| crystal | space group | case | measured | theory | remark | result |
|---|---|---|---|---|---|---|
| TiFeNi2 | P63/mmc | - | - | r2SCAN | - | ΔE_f -0.26 eV atom⁻¹ |
| ThRuAl2 | Cmcm | - | - | r2SCAN | - | ΔE_f -0.64 eV atom⁻¹ |
| Ti4H5 | R-3m | - | - | r2SCAN | - | ΔE_f -0.43 eV atom⁻¹ |
| K2CuCd2O2(CO3)2 | Cmce, #64 | - | - | r2SCAN linear response | - | magnon band width W_mag (linear-response method) 525 meV; θ_CW (linear response) -322 K; spin-wave velocity v_sw from linear-response theory 166.9 km/s |
| Cs2BiGaI6 | Fm-3m, #225 | - | - | HSE06 | - | theoretical minimum direct energy gap 0.91 eV |
| Ti2Ge3O10 | Cm, #8 | - | - | r2SCAN | - | magnetic moment per atom 0.00 μB per atom |
| ordered PbSe0.25S0.75 | R-3m, #166 | - | - | r2SCAN+rVV10 | - | theoretical band gap E_g 0.57 eV |
| 2H-WS2 | P63/mmc | - | - | r2SCAN+D4 | - | magnetic moment per atom 0.00 μB per atom |
| D019 YMg3 | - | - | - | PBE | - | shear modulus 19 GPa; E 49 GPa |
| CsCa2InBr6 | R3 | - | - | r2SCAN+rVV10 | - | magnetic moment per atom 0.00 μB per atom |
| Li7Ir | Fm-3m, #225 | - | - | r2SCAN | - | ΔE_f 0.02 eV atom⁻¹ |
| NaMg2PS | P3m1, #156 | - | - | G0W0@r2SCAN | - | theoretical direct–fundamental quasiparticle gap difference (G₀W₀, electron–hole interaction neglected) 0.00 eV |
| EuCdSi | P-62m | - | - | r2SCAN | - | shear modulus 37.9 GPa; E 93 GPa |
| YPtSi | P-62m, #189 | - | - | r2SCAN | - | average volume per atom 18.7 Å^3/atom |
| FeSbAs | Pmn21, #31 | - | - | r2SCAN | the magnetic order is undecided | maximum local moment m_max 1.71 μ_B; abs((N_↑ − N_↓)/(N_↑ + N_↓)) at E_F 0.0 % |
| FeNiSi2 | R3, #146 | - | - | r2SCAN | - | compression modulus 223 GPa |
| VCrBC | Cmcm | - | - | r2SCAN | - | theoretical density 6.05 g/cm3; formation energy with respect to competing phases -14 meV/atom; atomisation energy per atom 6.02 eV atom⁻¹; Fermi-level density of states 0.47 per eV per atom |
| Ca3InTeI5 | R3m, #160 | - | - | optB86b-vdW | - | average volume per atom 38.7 Å^3/atom |
| Rh2CuSi | Pnma, #62 | - | - | r2SCAN | - | ΔE_f -0.47 eV atom⁻¹ |
| Ca2TiO4 (100) | Fd-3m, #227 | alternate slab termination | - | r2SCAN | - | surface energy γ 0.94 J m-2 |
| AuZn2AlPo4 | I-4, #82 | - | - | r2SCAN+rVV10 | - | magnetic moment per atom 0.00 μB per atom |
| Th(SO4)(TeO3) | P21/c, #14 | - | - | r2SCAN | - | theoretical density 5.76 g/cm3; formation energy with respect to competing phases 33 meV/atom; atomisation energy per atom 5.30 eV atom⁻¹ |
| Ba2CaWO6 | Fm-3m | - | Ba2CaWO6 (I4/m): band gap = 3.6 eV (powder, diffuse reflectance) | HSE06 | - | theoretical minimum direct energy gap 4.37 eV; theoretical density 6.67 g/cm3 |
| GdCr(NH2)6 | R-3 | - | - | r2SCAN+rVV10 | - | theoretical density 3.24 g/cm3; formation energy with respect to competing phases 37 meV/atom; atomisation energy per atom 3.78 eV atom⁻¹ |